We ran r²SCAN on CsBaAs (P-62m, No. 189) (remark: doubtful: the cell is unstable against strain in DFT) and found that its c11 is 17.72 GPa, its c12 is 40.13 GPa, its c13 is 12.23 GPa, its c33 is 37.48 GPa and its c44 is 3.42 GPa.

We ran r²SCAN on Be2SSe (I-42d, No. 122) (biaxial ε∥ = -3%, (100) plane) and found that its directionally averaged hole effective mass (harmonic mean) is 0.474 m_0, its E_strained − E_unstrained is 15.55 meV/atom and its mean in-plane stress (negative in compression) is -5.412 GPa.

When YRu2Li3 (P6/mmm, No. 191) is calculated with GGA-PBEsol, the average volume per atom is 15.8 Å³/atom.

When Cd5ZnS2Te4 (Cm) (+1.5% biaxial strain in the (001) plane) is calculated with Stillinger-Weber (force field), the E_strained − E_unstrained is 3.993 meV/atom and the mean in-plane stress (negative in compression) is 1.415 GPa.

As measured, HfO2 (phase not stated) has a smallest direct gap of 5.9 eV. We ran PBE0 on rutile HfO2 and found that its calculated lowest direct bandgap is 6.387 eV.

We ran CAM-B3LYP on SO2 (P21, No. 4) (under 1 GPa pressure) and found that its calculated band gap is 7.44 eV.

We ran PET-OMat-S (machine-learned potential) on SrMnAlIn2 (P4/mmm, No. 123) (remark: not the ground state) and found that its shear modulus (VRH average) is 28.79 GPa, its E_VRH is 73.19 GPa, its c11 is 163.5 GPa, its c12 is -4.36 GPa, its c13 is 1.10 GPa and its c33 is 157.3 GPa.

When 1T-LiTiS2 is calculated with PET-OMat-S (machine-learned potential), the E_form is -1.44 eV per atom.

Measurements on unstrained Au5Sn (ζ', hcp, R32) find a density of 17.08 g/cm³. Measurements on unstrained Au5Sn (R32) find a = 5.092, c = 14.333 Å (diffraction). When Au5Sn (R32) (+3% biaxial strain in the (0001) plane) is calculated with r²SCAN, the unit-cell parameter a is 5.284 Å, the c lattice constant is 13.99 Å, the mass per unit volume is 16.25 g/cc, the average nearest-neighbor distance is 2.904 Å, the d_min(Au–first shell) is 2.898 Å and the distance from Au to its farthest first-shell neighbor is 3.089 Å.

When Mg3Ga2O6 (R3m) (on the lattice of Mg3In2O6) is calculated with HSEsol, the CBM effective mass is 0.28 m_0.

When Ni3AgCu4 (P2/m, No. 10) is calculated with PET-OMat-S (machine-learned potential), the bulk modulus B0 is 156 GPa.

When BaK2GeSSe3 (P1, No. 1) (in the BaAg2GeSSe3 lattice) is calculated with r2SCANh, the calculated band gap is 2.49 eV.

When TlNiAlF6 (P312, No. 149) (biaxial ε∥ = +2.4%, (0001) plane) is calculated with r²SCAN, the average volume per atom is 15.6 Å³/atom.

Measurements on unstrained C16H11ClO (P1) find a volume of 10.22 Å³/atom (100 K, diffraction). We ran PET-MAD-S 1.6+D3(BJ) (machine-learned potential) on C16H11ClO (P1, No. 1) (biaxial ε∥ = -1%, (001) plane) and found that its average volume per atom is 10.0 Å³/atom.

When Co2NiAl2 (R3m) is calculated with EAM (force field), the average volume per atom is 12.7 Å³/atom.

We ran r²SCAN on CoCu3 (Cmcm) (spins up-down-up-down) and found that its electronic density of states near the Fermi level (within about 0.4 eV) is 0.492 states/eV per atom and its largest on-site spin moment is 1.683 μB.

When ReIr3 (P63/mmc, No. 194) is calculated with LDA+SOC (remark: doubtful), the electronic density of states near the Fermi level (within about 0.2 eV) is 0.824 states/eV per atom.

We ran DD-r2SCANH on Be2Zn3S5 (R3m, No. 160) (under 10 GPa pressure) and found that its calculated lowest direct bandgap is 4.968 eV.

When Ge2Sn2STe3 (Pmmm, No. 47) is calculated with AM05, the E_form is -0.16 eV per atom.

We ran PET-OMat-S (machine-learned potential) on Ca2PdIrIn (Pnma, No. 62) and found that its shear modulus (VRH average) is 28.22 GPa, its E_VRH is 74.47 GPa, its highest zone-center phonon frequency of the computed cell is 202.3 1/cm, its energy difference ΔE with respect to the Pmmn arrangement having 0% dissimilar-atom pairs is 15.59 meV/atom, its Voigt-Reuss-Hill Poisson ratio ν_VRH is 0.320 and its longitudinal wave velocity of the polycrystalline aggregate is 3.853 km/s.

We ran PET-OMat-S (machine-learned potential) on Pb2Sn2HgS5 (Cm, No. 8) (biaxial ε∥ = +0.5%, (001) plane) and found that its average volume per atom is 26.7 Å³/atom.

When Zr3CuN (Cmcm, No. 63) is calculated with r²SCAN, the bulk modulus B0 is 153 GPa.

Measurements on KF2H (I4/mcm) find a volume of 13.68 Å³/atom (diffraction). We ran r2SCAN+rVV10 on KF2H (R-3m, No. 166) and found that its average volume per atom is 16.6 Å³/atom.

We ran PET-OMat-S (machine-learned potential) on Pb4Sn3S7 (Imm2, No. 44) and found that its lowest Γ-point phonon frequency excluding acoustic modes (imaginary reported as negative) is -80.97 1/cm.